| formula | symmetry | method | bulk modulus [GPa] | expt. |
|---|---|---|---|---|
| terbium dodecaboride | Fm3̄m | DFT-r2SCAN | 225 | - |
| Ag1 In2 Li1 Se4 | I4̄ | DFT-r2SCAN | 41 | - |
| pyrite-type nickel fluoride | - | DFT-r2SCAN | 142 | NiF2 (P42/mnm): bulk modulus 119 GPa |
| Ba1 Ca2 Ge2 N6 Sr2 | C2/m | DFT-r2SCAN | 87 | - |
| B2 C4 Cl1 F27 O1 S1 Si1 | P1 | r²SCAN+D4 | 6 | - |
| Ga2 Se3 Sn1 | P3m1 | DFT-r2SCAN | 18 | - |
| Sn3SeS2 | Pnma | r²SCAN+rVV10 | 32 | - |
| Ga1 Ni3 Te2 | P6₃/mmc | r²SCAN+rVV10 | 122 | - |
| Hf7 Mg5 N14 Zr2 | C2/m | DFT-r2SCAN | 223 | - |
| In4 Rh3 Ru1 | Im3̄m | r²SCAN+rVV10 | 183 | - |
| C4 Mo1 Ta3 | Pm3̄m | DFT-r2SCAN | 341 | - |
| Ba2 O4 W1 | I4/mmm | DFT-r2SCAN | 130 | - |
| Ba1 F4 Yb1 | I4₁/amd | DFT-r2SCAN | 74 | - |
| Ga1 O6 V12 | R3̄ | DFT-PBEsol | 242 | - |
| Er2 H6 Pd1 | I4/mmm | DFT-r2SCAN | 108 | - |
| ScAl14N15 | Cmc21 | DFT-r2SCAN | 205 | - |